When monoclinic IrRuNa₄O₆ (C2, #5) (+1.5% uniaxial strain along [100]) is calculated with HSE06@PBE, the max. atomic spin moment m_s is 1.524 μB.
We ran GGA-PBE on tetragonal TiSnBa₂O₆ (P4mm, #99) and found that its E − E(Amm2) is -2.36 meV per atom.
We ran LDA on anti-CdI2-type Ti2O (P-3m1) (+1.5% biaxial strain in the (0001) plane) and found that its calculated band gap E_g is 0.0 eV.
We ran GGA-PBE on orthorhombic NbZrHfN₃ (Imm2, #44) and found that its distance from Hf to its farthest first-shell neighbor is 2.249 angstrom.
When monoclinic NiPS₃ (C2/m, #12) (-0.5% biaxial strain in the (001) plane) is calculated with HSE, the net magnetization is 0.0 μ_B/atom.
Experiment gives unstrained CuI (F-43m) a volume of 29.08 Å³/atom (diffraction). When gamma-CuI (F-43m) (-2.25% biaxial strain in the (111) plane) is calculated with GGA-PBEsol, the mean atomic volume is 26 Å^3/atom.
We ran r²SCAN on cubic Co₂Zr (Fd3̄m, #227) (+1% biaxial strain in the (001) plane) and found that its average DOS within approximately ±0.2 eV of the Fermi level is 1.231 states/eV per atom, its strain-induced change in total energy is 2.530 meV per atom and its mean in-plane normal stress in the tension-positive convention is 2.908 GPa.
We ran GGA-PBEsol on cubic TiC (at 2.5 GPa) and found that its average DOS within approximately ±0.2 eV of the Fermi level is 0.149 states/eV per atom, its direction-averaged Drude plasma frequency is 3.590 eV and its ρ_0λ averaged over transport directions is 23.79 10⁻¹⁶ Ω m².
We ran r²SCAN on tetragonal YScN₂ (P4/mmm, #123) and found that its m_h* (harmonic average over directions) is 0.364 m0.
We ran PET-OMat-S (machine-learned potential) on FePt3B4 (Pm) and found that its mean atomic volume is 10 Å^3/atom.
When tetragonal PdFe₄ (I4/mmm, #139) is calculated with PET-OMat-S (machine-learned potential), the shear modulus (VRH average) is 47.35 GPa and the Young's modulus (Voigt–Reuss–Hill average) is 129.9 GPa.
We ran MACE-MPA-0 (machine-learned potential) on tetragonal ordered Sn₀.₅Ge₁.₅Pb (I4̄m2, #119) and found that its C44 is 17.35 GPa.
When hexagonal Al₄GaGd (P6₃22, #182) is calculated with PBE+U, the mean atomic volume is 19 Å^3/atom.
When 1T-TaSe₂ (-1.5% biaxial strain in the (0001) plane) is calculated with LDA (remark: without LO-TO splitting), the highest optical phonon frequency at Γ is 275 cm⁻¹.
When monoclinic SnRuSr₂O₆ (C2/m, #12) (+1% biaxial strain in the (100) plane) is calculated with LDA, the average DOS within approximately ±0.2 eV of the Fermi level is 0.499 states/eV per atom, the spin polarization near the Fermi level is -96.83 % and the max. atomic spin moment m_s is 1.317 μB.
When Cd2SeTe (R-3m) (+1.2% uniaxial strain along [0001]) is calculated with PET-OMAD-S (machine-learned potential), the mean atomic volume is 25 Å^3/atom.
When CuGeO2 (P4/nmm) (on the lattice of SnGeO2) is calculated with rVV10, the average DOS within approximately ±0.2 eV of the Fermi level is 0.251 states/eV per atom, the C11 is 135.1 GPa, the C12 is 82.17 GPa, the C13 is 1.34 GPa, the C33 is 3.61 GPa and the C44 is -1.93 GPa.
We ran GGA-PBEsol on GeSi2O6 (C222) (+1% uniaxial strain along [001]) (remark: doubtful) and found that its m_h* (harmonic average over directions) is 2.777 m0.
When rhombohedral Ga₄AlP₃As₂ (R3m, #160) is calculated with AM05, the mean atomic volume is 22 Å^3/atom.
When orthorhombic MoVTi₂Si₄ (Pmm2, #25) is calculated with PET-OMAD-S (machine-learned potential) (remark: doubtful: it relaxed to a cell whose proportions differ from the given one's by over 8%), the formation energy is -0.5 eV/atom.
In the lab, SiO2 (P41212) shows a volume of 14.40 Å³/atom (338 K, diffraction). We ran SevenNet-l3i5 (machine-learned potential) on alpha-cristobalite SiO₂ (P4₁2₁2, #92) and found that its mean atomic volume is 15 Å^3/atom.
When SiSn (P63mc) is calculated with MACE-MPA-0 (machine-learned potential), the E − E(P3̄m1) is -8.53 meV per atom.
When rhombohedral ordered SnS₀.₅Se₀.₅ (R3̄m, #166) (-0.5% biaxial strain in the (11-20) plane) is calculated with GGA-PBEsol, the lowest optical-branch frequency at the BZ center (negative for an imaginary mode) is 33.85 cm⁻¹.
We ran PBE+U on Y3Mn2Bi3O14 (R-3m) and found that its lattice constant a is 7.673 angstrom and its c is 17.89 angstrom.